Simulation summary

| crystal | symmetry | case | theory | remark | result | experiment |
|---|---|---|---|---|---|---|
| palmierite-type Nb₂Ba₃O₈ | R3̄m | - | N12-SX | - | theoretical widest gap near the Fermi level 6.342 eV; theoretical gap between filled and empty levels 6.342 eV | - |
| Cu2MnZrS4 | Fmm2 | Cd substituting for Cu, 1 in 8 | MS0 | - | theoretical widest gap near the Fermi level 0.449 eV; theoretical gap between filled and empty levels 0.379 eV | - |
| NiBa₃N₂O | P4/mmm | Cl_O, 1-in-4 replacement | r2SCAN meta-GGA | doubtful: the moment doesn't fit the electron count, so bands are partly filled on this k-mesh | theoretical widest gap near the Fermi level 0.324 eV; theoretical gap between filled and empty levels 0.000 eV | - |
| chalcopyrite GaCuTe₂ | I4̄2d | - | HSE06 hybrid DFT | - | theoretical widest gap near the Fermi level 1.353 eV; theoretical gap between filled and empty levels 1.353 eV | band gap 1.24 eV (300 K, p-type) |
| Ti₂La₂O₇ | C2/m | - | mBEEF | - | theoretical widest gap near the Fermi level 4.598 eV; theoretical gap between filled and empty levels 4.598 eV | Ti2La2O7 (monoclinic perovskite, P21): band gap 3.8 eV |
| 15R-ZnS | R3m | Te_S (site 1 of 5), 1-in-15 replacement | rMS-RPBEl | - | theoretical widest gap near the Fermi level 2.181 eV; theoretical gap between filled and empty levels 2.181 eV | undoped ZnS (phase not stated): band gap 3.66 eV (300 K, direct) |
| ordered MoS₁.₂₅Se₀.₇₅ | P3m1 | - | r2SCANh | - | theoretical widest gap near the Fermi level 0.571 eV; theoretical gap between filled and empty levels 0.571 eV | - |
| wurtzite BN | - | - | ωB97X | - | theoretical widest gap near the Fermi level 11.96 eV; theoretical gap between filled and empty levels 11.96 eV | BN (phase not stated): band gap 6.4 eV (300 K, indirect) |
| ZrTi2Sn2Se10 | - | neutral Se vacancy (next to 1 Sn and 2 Ti) in a sheet, 30-atom cell | HSE06 hybrid DFT | doubtful: the moment doesn't fit the electron count, so bands are partly filled on this k-mesh | theoretical widest gap near the Fermi level 0.740 eV; theoretical gap between filled and empty levels 0.000 eV; net spin moment of the cell 1 μB; largest spin moment on one atom 0.523 μB | - |
| monazite-type VLaO₄ | - | Nb_V, 1-in-4 replacement | HSE06 hybrid DFT | - | theoretical widest gap near the Fermi level 5.251 eV; theoretical gap between filled and empty levels 5.251 eV | VLaO4 (P21/c): optical gap 3.4 eV (roughly, from a Tauc plot that assumes an indirect gap, at room temperature, by diffuse reflectance, on a polycrystal) |
| Zr₂HfN₂O₃ | Cm | Zr_Hf× (next to 3 N and 3 O), 32-atom simulation cell | mTASK | - | theoretical widest gap near the Fermi level 3.951 eV; theoretical gap between filled and empty levels 3.951 eV | - |
| Bi₂Ni₂ZrMg | Fdd2 | Nb_Zr, 1-in-4 replacement | r2SCAN+rVV10 | - | theoretical widest gap near the Fermi level 0.347 eV; theoretical gap between filled and empty levels 0.000 eV | - |